Simulation summary

## BaNiSTe in Pmm2, No. 25
WC results
cell volume per atom: 24.6 A^3/atom

## Sc5AlN6 in P-6m2, No. 187
PET-OMAD-S+D3(BJ) (machine-learned potential) results
remark: without LO-TO splitting
highest phonon wavenumber at q = 0 (without LO–TO splitting): 775 cm-1

## WMoO6 in Cmcm, No. 63, Cmcm ordered phase, 100% dissimilar pairs
PET-OMAD-S (machine-learned potential) results
largest normal-mode wavenumber at the simulation cell's Brillouin-zone center: 1026 cm-1
energy difference ΔE with respect to the Pmm2 ordered configuration: 2.062 meV atom⁻¹

## cubic perovskite silver tantalate, biaxially strained by -3% in the (001) plane, cell otherwise fixed
DFT-PBE results
average electron effective mass: 0.34 m_e

## WAl2 in Cmmm, No. 65
AM05 results
mean density of states in a window of roughly ±0.2 eV centred on EF: 0.637 states/eV per atom

## CuAlCr2Te6 in R3, No. 146
DFT-PBE results
remark: doubtful: it includes the strain energy of another functional's geometry
formation enthalpy: -0.16 eV per atom

## Si7Ge4Sn3 in Cm, +3.6% biaxial strain in the (010) plane, other dimensions held
DFT-PBE results
average nearest-neighbor distance: 2.508 Å
minimum first-shell coordination distance d_min of Sn: 2.617 Å
longest Sn bond length in the first coordination shell: 2.891 Å

## Sb7As in R3m, No. 160
MACE-MPA-0 (machine-learned potential) results
formation enthalpy: 0.01 eV per atom

## WZ indium phosphide
hybrid DFT (HSE06) results
calculated Eg^dir: 1.303 eV
measured: InP (P63mc): band gap 1.42 eV (nanostructure, 300 K, photoluminescence)

## Sb2RuAlO6 in C2/m
PW91 results
formation enthalpy: -1.34 eV per atom

## InNa2AgO2 in I4mm, No. 107
PBE+D3 results
lowest ω_opt(Γ) (< 0 if imaginary): 30.56 cm-1

## cubic strontium zirconate
GW (G0W0@LDA) results
calculated energy gap: 5.06 eV

## In2Ga2Se3Te in Cm, +3% biaxial strain in the (100) plane
PET-OMAD-S+D3(BJ) (machine-learned potential) results
cell volume per atom: 27.3 A^3/atom

## Li5SbO in F-43m
DFT-PBEsol results
remark: without LO-TO splitting
highest phonon wavenumber at q = 0 (without LO–TO splitting): 821 cm-1

## AlBP2 in C2/m, No. 12, at 2 gigapascals
rev-vdW-DF2 results
mean density of states in a window of roughly ±0.2 eV centred on EF: 0.250 states/eV per atom

## BNbC2 in R3m, on the lattice of BVC2
DFT-PBE results
average nearest-neighbor distance: 1.701 Å
⟨d⟩ from the Nb site to its 4 NNs: 1.999 Å